crystal; space group; method; enthalpy of formation [eV atom⁻¹]; experimental value
anosovite-type Ta3N5; -; optB88-vdW; -1.24; formation enthalpy = -849.8 kJ/mol (powder, high-temperature oxide melt drop solution calorimetry)
PbFe12O19; P63/mmc; GGA-PBEsol; -1.28; -